DFT results

In the lab, unstrained KI (Fm-3m) shows a volume of 43.78 Å³/atom (diffraction). Within DFT (LDA), B2 KI (+0.8% biaxial strain in the (110) plane) is found to have an average volume per atom of 35.8 Å³/atom.
Within GFN1-xTB (tight binding), monoclinic ZrGeSi4N8 (space group No. 6) (remark: doubtful) is found to have an electron effective mass of 3.62 m₀.
Within DFT-PBE, monoclinic AlGaNSb (space group No. 7) is found to have a density of states N(E) averaged over approximately EF ± 0.4 eV of 0.126 states/eV per atom.
orthorhombic W2MoS9 (space group No. 65) (at 4.5 GPa) was studied in DFT-PBE, where its a equals 8.925 angstrom, its unit-cell parameter b equals 15.45 angstrom, its cell length c equals 4.598 angstrom, its ρ equals 3.939 g/cc, its average nearest-neighbor distance equals 2.308 angstrom and its shortest S–X distance (X in the first shell) equals 2.299 angstrom.
A 2D form of NbWTe4 (+3% uniaxial strain along a shortest lattice vector) was studied in DFT-PBEsol (remark: doubtful: the average over energy may be far from the value at the Fermi level itself, and can even change the other way), where its density of states N(E) averaged over approximately EF ± 0.2 eV equals 0.683 states/eV per atom.
Within DFT-PBEsol, tetragonal GeSb2S4 (space group No. 119) (at 3 GPa) is found to have an average volume per atom of 21.5 Å³/atom.
Within SevenNet-0 (machine-learned potential), tetragonal Al2AsSb (space group No. 115) (P222 order) is found to have an average volume per atom of 26.5 Å³/atom.
body-centered tetragonal In (+2.4% biaxial strain in the (001) plane) was studied in DFT-PBE, where its density of states N(E) averaged over approximately EF ± 0.2 eV equals 0.483 states/eV per atom, its average Fermi velocity equals 13.90 10⁵ m/s and its mean biaxial stress (tension positive) equals 0.949 GPa.
dhcp Co was studied in DFT-r2SCAN (remark: without LO-TO splitting), where its ω_max(Γ) equals 242 cm^-1.
When SrAgBi (P63/mmc) is measured, the volume is 29.10 Å³/atom (diffraction). hexagonal SrAgBi (space group No. 194) was studied in DFT (LDA), where its average volume per atom equals 28.1 Å³/atom.
Within PET-OMat-S+D3(BJ) (machine-learned potential), Ga2AlPAs2 (space group Imm2) is found to have a Voigt–Reuss–Hill shear modulus of 41.71 GPa and an isotropic Young's modulus in the Voigt–Reuss–Hill (VRH) scheme of 105.2 GPa.
Within DFT-PBEsol, monoclinic ScSi2NbTe8 (space group No. 8) (-2.25% uniaxial strain along [010]) is found to have an a of 15.92 angstrom, a unit-cell parameter b of 3.725 angstrom, a cell length c of 10.73 angstrom, a ρ of 6.343 g/cc, an average nearest-neighbor distance of 2.672 angstrom and a shortest Si–X distance (X in the first shell) of 2.589 angstrom.
A 2D form of Hg2SnBr6 was studied in PBE+D3(BJ) (remark: doubtful: it includes the strain energy of another functional's geometry), where its formation energy from the elements equals -0.72 eV per atom.
Within vdW-DF2, trigonal MgCd4ZnS6 (space group No. 156) is found to have an electron effective mass of 0.16 m₀.
rhombohedral HfMoCSi (space group No. 160) was studied in DFT-r2SCAN, where its ρ equals 9.178 g/cc, its average nearest-neighbor distance equals 2.292 angstrom, its a equals 3.234 angstrom, its cell length c equals 18.85 angstrom and its Hf-site bond length averaged over the 3 nearest neighbours equals 2.237 angstrom.
PdBrCl (space group Cc) (+2% uniaxial strain along [100], other dimensions held) was studied in rev-vdW-DF2, where its average nearest-neighbor distance equals 2.375 angstrom, its shortest Pd–X distance (X in the first shell) equals 2.341 angstrom and its distance from palladium to the furthest atom in its first coordination sphere equals 2.443 angstrom.